DFT results

The I_S defect (site 2 of 6) in ordered SnS₁.₅Se₀.₅ (P3m1) (5.56% I) was studied in PBE+D3(BJ), where its calculated widest band gap in the vicinity of the Fermi level equals 0.367 eV and its calculated ε(lowest unoccupied) − ε(highest occupied) equals 0.000 eV.
Within PBE, the Vac_Al⁰ defect in LaAlO₃ (I4/mcm) (40-atom cell) is found to have a calculated widest band gap in the vicinity of the Fermi level of 3.535 eV and a calculated ε(lowest unoccupied) − ε(highest occupied) of 0.000 eV. Experiment gives undoped LaAlO3 (amorphous) a band gap of 5.6 eV.
Within r2SCAN, the Vac_O⁰ defect (site 3 of 4) in LaYNb₂O₈ (C2) (24-atom cell) is found to have a calculated widest band gap in the vicinity of the Fermi level of 3.001 eV and a calculated ε(lowest unoccupied) − ε(highest occupied) of 1.096 eV.
Within PBE, B substituting for Si in Sn3SiC4 (Amm2) (16.7% B) is found to have a calculated widest band gap in the vicinity of the Fermi level of 0.875 eV and a calculated ε(lowest unoccupied) − ε(highest occupied) of 0.000 eV.
Within PBE, YAgF₄ (R3̄m) is found to have a calculated widest band gap in the vicinity of the Fermi level of 2.377 eV and a calculated ε(lowest unoccupied) − ε(highest occupied) of 2.377 eV.
The Sb_Si defect (site 2 of 2) in 4H-SiC (1 in 16) was studied in r2SCAN, where its calculated widest band gap in the vicinity of the Fermi level equals 2.360 eV and its calculated ε(lowest unoccupied) − ε(highest occupied) equals 0.000 eV. When undoped SiC (4H, P63mc) is measured, the band gap is 3.2 eV (indirect).
Mg substituting for Li in Li2PNO6 (R32) (1 in 8) was studied in PBE, where its calculated widest band gap in the vicinity of the Fermi level equals 2.691 eV and its calculated ε(lowest unoccupied) − ε(highest occupied) equals 0.000 eV.
A neutral Sc-on-Al antisite (site 2 of 2) in Sc3InAl2N6 (C2) (36-atom cell) was studied in PBE0, where its calculated widest band gap in the vicinity of the Fermi level equals 3.095 eV and its calculated ε(lowest unoccupied) − ε(highest occupied) equals 3.095 eV.
Within LDA, InAlO3 (P63/mmc) is found to have a calculated widest band gap in the vicinity of the Fermi level of 2.330 eV and a calculated ε(lowest unoccupied) − ε(highest occupied) of 2.330 eV.
The Se_Br defect in CsBr (I4/mmm) (under -1.5% of biaxial strain in the (001) plane, 1 in 16) was studied in HSE06, where its calculated widest band gap in the vicinity of the Fermi level equals 2.648 eV, its calculated ε(lowest unoccupied) − ε(highest occupied) equals 1.562 eV, its net μ_spin per cell equals 1 μB and its highest spin moment of any atom equals 0.514 μB. Experiment gives undoped CsBr (Pm-3m) a band gap of 7.3 eV.
Within GFN1-xTB (tight binding), Al substituting for Ge in GeSi9 (I-4) (1 in 4) is found to have a calculated widest band gap in the vicinity of the Fermi level of 0.396 eV and a calculated ε(lowest unoccupied) − ε(highest occupied) of 0.000 eV.
Within HSE06@PBE, a neutral Sb vacancy in SbSBr (Pnma) (24-atom cell) is found to have a calculated widest band gap in the vicinity of the Fermi level of 1.109 eV, a calculated ε(lowest unoccupied) − ε(highest occupied) of 0.604 eV, a net μ_spin per cell of 1 μB and a highest spin moment of any atom of 0.135 μB. Experiment gives undoped SbSBr (Pnma) a band gap of 2.2 eV.
Fe substituting for Ga (site 2 of 4) in InGa4AlN6 (P3m1) (8.33% Fe) was studied in HSE06, where its calculated widest band gap in the vicinity of the Fermi level equals 2.273 eV, its calculated ε(lowest unoccupied) − ε(highest occupied) equals 2.273 eV, its net μ_spin per cell equals 5 μB and its highest spin moment of any atom equals 4.029 μB.
The Cuᵢ⁰ defect in tetrarooseveltite (BiAsO₄) (24-atom cell) was studied in SCAN, where its calculated widest band gap in the vicinity of the Fermi level equals 0.498 eV and its calculated ε(lowest unoccupied) − ε(highest occupied) equals 0.000 eV.
Within r2SCAN, the Ta_Zr defect in cubic BaZrO₃ (Pm3̄m) (12.5% Ta) is found to have a calculated widest band gap in the vicinity of the Fermi level of 3.521 eV and a calculated ε(lowest unoccupied) − ε(highest occupied) of 0.000 eV. As measured, undoped BaZrO3 (cubic perovskite, Pm-3m) has a band gap of 4.8 eV (powder, UV-visible spectroscopy).
Within rSCAN, the Te_Se⁰ defect (site 2 of 2) in ordered CdS₀.₂₅Se₀.₅Te₀.₂₅ (Pm) (under -1% of biaxial strain in the (001) plane (on the ordered crystal's own axes), 32-atom cell) is found to have a calculated widest band gap in the vicinity of the Fermi level of 0.720 eV and a calculated ε(lowest unoccupied) − ε(highest occupied) of 0.720 eV.